Computed values

B<sub>6</sub>NP<sub>5</sub> (P3m1, No. 156)
functional: DFT-HSE06
E<sub>f</sub>: -0.37 eV/atom

ScBaB<sub>2</sub>O<sub>6</sub> (R-3, No. 148)
functional: SevenNet-0 (machine-learned potential)
polycrystalline shear modulus in the Voigt-Reuss-Hill approximation: 25.05 GPa
E<sub>VRH</sub>: 67.03 GPa
c<sub>11</sub>: 141.9 GPa
c<sub>12</sub>: 61.81 GPa
c<sub>13</sub>: 48.05 GPa
c<sub>33</sub>: 69.74 GPa

RuFe<sub>2</sub>Nb<sub>9</sub> (C2/m, No. 12), +2% equibiaxial strain in (001), other strain components zero
functional: DFT-r2SCAN
electronic density of states near the Fermi level (within about 0.4 eV): 0.721 states/eV per atom
E(ε) − E(0): 17.63 meV/atom
mean in-plane stress σ<sub>∥</sub> (positive = tensile): 8.272 GPa

TiAs2O6F2 (P-3)
functional: rVV10
lowest Γ-point phonon frequency excluding acoustic modes (imaginary reported as negative): 90.99 1/cm

ordered Sn<sub>0.75</sub>Ge<sub>0.25</sub>O<sub>2</sub> (P-4m2, No. 115), at a pressure of 5 GPa
functional: DD-r2SCANH
theoretical band gap: 4.40 eV

TiCd2 (P6/mmm)
functional: DFT-PBEsol
c<sub>12</sub>: 81.39 GPa
c<sub>13</sub>: 46.62 GPa
c<sub>33</sub>: 163.4 GPa
c<sub>44</sub>: 39.67 GPa
largest atomic spin magnetic moment: 0.143 μB
polycrystalline Poisson's ratio ν (Hill average): 0.288

ordered Hf<sub>0.75</sub>Ti<sub>0.25</sub>P (P3m1, No. 156), at a pressure of 7.5 GPa
functional: DFT-r2SCAN
lowest Γ-point phonon frequency excluding acoustic modes (imaginary reported as negative): 94.68 1/cm

RbAg2RhF6 (R-3)
functional: WC
c<sub>33</sub>: 49.21 GPa
c<sub>44</sub>: 16.91 GPa
polycrystalline Poisson's ratio ν (Hill average): 0.360
v<sub>L</sub> (polycrystal): 3.571 km/s
polycrystalline shear wave velocity: 1.669 km/s
Debye temperature Θ<sub>D</sub> from the average sound velocity: 219.9 K

BSi<sub>2</sub>As (I-42d, No. 122)
functional: DFT-r2SCAN
length of lattice vector a: 5.085 Å
c-axis length: 10.04 Å
crystal density: 3.630 g/cm3
avg. NN distance r<sub>NN</sub>: 2.117 Å

Zn<sub>3</sub>Se<sub>2</sub>Te (P3m1, No. 156)
functional: r2SCAN-L
average volume per atom: 24.9 Å3/atom

ZrY<sub>2</sub>P<sub>3</sub> (I4/mmm, No. 139)
functional: DFT-PBEsol
average volume per atom: 20.4 Å3/atom

NiPt (R-3m, No. 166), under biaxial strain of -0.5% in the (11-20) plane
functional: DFT-PBEsol
remark: without LO-TO splitting
highest Γ-point phonon frequency: 267 1/cm

MgZnO2 (P4/nmm), at 1.5 GPa
functional: DFT-PBEsol
remark: without LO-TO splitting
highest Γ-point phonon frequency: 571 1/cm

Cs2LiAuF6 (I4/mmm), +4.5% shear strain between [110] and [001]
functional: DFT-HSE06
theoretical band gap: 3.73 eV

AgMgCsS<sub>2</sub> (Cmme, No. 67), under biaxial strain of +3% in the (010) plane
functional: HISS+SOC
theoretical direct band gap: 3.857 eV
E(ε) − E(0): 7.214 meV/atom
mean in-plane stress σ<sub>∥</sub> (positive = tensile): 1.312 GPa

TaRhCu4 (F-43m)
functional: DFT-r2SCAN
crystal density: 11.85 g/cm3
avg. NN distance r<sub>NN</sub>: 2.503 Å
length of lattice vector a: 6.707 Å
Rh-site bond length averaged over the 16 nearest neighbours: 2.811 Å

LaFrS<sub>2</sub> (P6<sub>3</sub>/mmc, No. 194)
functional: PET-MAD-S 1.6+D3(BJ) (machine-learned potential)
remark: without LO-TO splitting
highest Γ-point phonon frequency: 245 1/cm

MgSr<sub>2</sub>Se<sub>3</sub> (Immm, No. 71), lattice parameters set to Ca<sub>2</sub>MgSe<sub>3</sub> values
functional: WC
onset of the high-absorption region (α ≥ 10/μm): 2.856 eV
reflectance at 589 nm: 23.13 %
n(589 nm): 2.853
imaginary refractive index (589 nm): 0.000
n(193 nm): 2.386
imaginary refractive index (193 nm): 2.047

AgCu<sub>3</sub>Nb<sub>2</sub> (P-6m2, No. 187)
functional: DFT-r2SCAN
E<sub>f</sub>: 0.09 eV/atom

Rh<sub>2</sub>V<sub>5</sub>Ta (P-4m2, No. 115)
functional: DFT-PBEsol
c<sub>33</sub>: 430.8 GPa
c<sub>44</sub>: 88.12 GPa
polycrystalline Poisson's ratio ν (Hill average): 0.296
v<sub>L</sub> (polycrystal): 6.294 km/s
polycrystalline shear wave velocity: 3.388 km/s
Debye temperature Θ<sub>D</sub> from the average sound velocity: 469.8 K

AuZr<sub>2</sub>Y (P4mm, No. 99)
functional: MACE-MPA-0 (machine-learned potential)
E<sub>f</sub>: -0.32 eV/atom

BaSrMn2Sn2Sb2 (Amm2)
functional: DFT (LDA)
remark: doubtful: it includes the strain energy of another functional's geometry
E<sub>f</sub>: -0.17 eV/atom

MnCaF<sub>6</sub> (R-3m, No. 166)
functional: DFT-r2SCAN
E<sub>f</sub>: -3.25 eV/atom

ZnCd<sub>2</sub>MgTe<sub>4</sub> (R3m, No. 160)
functional: DFT-HSE06
crystal density: 5.135 g/cm3
avg. NN distance r<sub>NN</sub>: 2.764 Å
length of lattice vector a: 4.545 Å
c-axis length: 44.74 Å
Te-site bond length averaged over the 4 nearest neighbours: 2.789 Å

SrSnO3 (C2/m), on the lattice of CaSnO3
functional: DFT-r2SCAN
theoretical band gap: 3.01 eV
measured: unstrained SrSnO3 (perovskite, Pnma): optical gap = 4.06 eV

lithium indium oxide (I4<sub>1</sub>/amd, No. 141)
functional: DFT-PBEsol
theoretical direct band gap: 2.538 eV

SnMo<sub>4</sub>GeC<sub>2</sub> (P-6m2, No. 187)
functional: DFT-PBEsol
theoretical band gap: 0.00 eV

VNb<sub>2</sub>B<sub>4</sub> (Immm, No. 71)
functional: SOGGA
average volume per atom: 9.7 Å3/atom

L12 Fe<sub>3</sub>Ge, [111] axis strained uniaxially by -3%
functional: DFT-r2SCAN
electronic density of states near the Fermi level (within about 0.2 eV): 0.402 states/eV per atom
⟨v<sub>F</sub>⟩: 5.127 10⁵ m/s
spin polarisation near the Fermi level: 9.66 %
largest atomic spin magnetic moment: 2.719 μB
E(ε) − E(0): 10.36 meV/atom
longitudinal stress in uniaxial tension (+) or compression (−): -8.882 GPa
measured: unstrained Fe3Ge (Pm-3m): ordered moment = 2.2 μB (for Fe, by magnetisation measurements)

silver telluride (Cmcm, No. 63)
functional: DFT-PBEsol
remark: without LO-TO splitting
highest Γ-point phonon frequency: 202 1/cm

KBiNb2O6 (P4mm)
functional: DFT-HSE06
compression modulus: 160 GPa

BaCu2 (P6/mmm)
functional: DFT-r2SCAN
E<sub>f</sub>: 0.01 eV/atom